DFT results

When the 2H-copper(I) aluminate(112̄0) surface (space group P6₃/mmc, #194) (5.7 Å thick film) is calculated with PBEsol, the surface energy is 1.39 J/m^2.

When SnSSe (alloy, P-3m1) is measured, the band gap is 1.59 eV (nanostructure, diffuse reflectance). We ran HSE03 on an ultrathin sheet of SnSSe (space group P3m1, #156) (5-layer stack) and found that its calculated band-gap energy is 1.13 eV.

We ran LDA on zirconium at the yttrium position in spinel ZnY₂Se₄ (dopant: Zr, 12.5%) (remark: doubtful) and found that its total magnetization of the cell is 0.000 μB and its largest atomic spin magnetic moment is 0.000 μB.

When an ultrathin sheet of Ga₃AlIn₂Se₄S₂ is calculated with r²SCAN (remark: doubtful), the conduction band minimum below the vacuum level is 3.76 eV.